Computed values

Crystal & Space group & System & Functional & Remark & Result & observed \\
\hline
ordered Mg$_{0.5}$Zn$_{0.5}$SiN$_2$ & I$\bar{4}$ & - & DFT (PBEsol) & - & calculated minimum direct band gap 3.466 eV & - \\
ordered Al$_{0.5}$In$_{0.5}$O & I4mm & +1% [110] uniaxial strain & r2SCAN meta-GGA & - & calculated minimum direct band gap 2.922 eV & - \\
GaVO4 & I-4 & at 6 GPa & DFT (PBEsol) & - & calculated minimum direct band gap 3.093 eV & - \\
CaSn$_2$Te$_3$ & Immm & at the lattice parameters of CaPb$_2$Te$_3$ & PBEsol0 & - & calculated minimum direct band gap 1.598 eV & - \\
AgCuSSiTe$_3$Zn & P1 & (001) plane strained biaxially by +1.6%, remaining dimensions unchanged & PBEsol0 & - & calculated minimum direct band gap 1.596 eV & - \\
As$_2$Ba$_2$CuLi & P$\bar{6}$m2 & - & HSE12s & - & calculated minimum direct band gap 1.072 eV & - \\
Cd2ZnSeTe2 & I-4m2 & +3.6% shear strain between [001] and [100] & B1WC & doubtful: the k-mesh, or the interpolation on it, may be too coarse & calculated minimum direct band gap 1.324 eV & - \\
In2ZrF6 & P-3m1 & - & HSE06 hybrid DFT & - & calculated minimum direct band gap 4.517 eV & - \\
Bi$_2$O$_6$SrZr & R3 & under an applied pressure of 4 GPa & LDA (VWN) & - & calculated minimum direct band gap 3.117 eV & - \\
CuLuO$_2$ & P6$_3$/mmc & at the lattice parameters of YCuO$_2$ & HSE06 hybrid DFT & - & calculated minimum direct band gap 4.132 eV & - \\
Ag$_2$Cl$_6$InNa & R3 & - & RS-DDH & - & calculated minimum direct band gap 4.498 eV & - \\
CaMg$_2$S$_3$ & P$\bar{3}$m1 & - & PBEsol+D3(BJ) & - & calculated minimum direct band gap 3.308 eV & - \\
YAgOSe & R-3m & - & AM05 & - & calculated minimum direct band gap 0.787 eV & - \\
HgMg$_2$PbTe$_4$ & P3m1 & - & TASK & - & calculated minimum direct band gap 1.389 eV & - \\
ordered K$_2$Si$_{0.5}$Ge$_{0.5}$Sb$_2$ & I222 & - & HSE06 hybrid DFT & - & calculated minimum direct band gap 1.033 eV & - \\
Cd4Zn3S7 & R3m & - & HSE06 hybrid DFT & - & calculated minimum direct band gap 2.313 eV & - \\
CdAg2ZrS4 & I-4 & - & HSE06 hybrid DFT & - & calculated minimum direct band gap 3.006 eV; orientationally averaged effective hole mass (harmonic average) 1.072 m_e & - \\
3R beta-CuCNS & R3m & -1% uniaxial strain along [11-20] & PBEsol0 & - & calculated minimum direct band gap 4.377 eV & CuCNS (rhombohedral beta-CuCNS, R3m): smallest direct gap = 3.84 eV (film, UV-vis absorption) \\
MgScNO & P4/mmm & at 5 GPa & GLLB-SC & - & calculated minimum direct band gap 2.490 eV & - \\
ordered Sr$_{0.5}$Ca$_{0.5}$I$_2$ & P2/m & biaxially strained by -1% in the (100) plane & TASK & - & calculated minimum direct band gap 5.391 eV & - \\
AgSbSr & P6$_3$/mmc & - & PBE0 & doubtful & calculated minimum direct band gap 1.798 eV & - \\
BiHgOS & C2 & - & HSE06 hybrid DFT & - & calculated minimum direct band gap 2.527 eV & - \\
YScO2S & P4mm & - & r2SCAN meta-GGA & - & calculated minimum direct band gap 3.710 eV & - \\
AlBNP & P3m1 & -3% [1$\bar{1}$00] uniaxial strain & mTASK & - & calculated minimum direct band gap 2.117 eV & - \\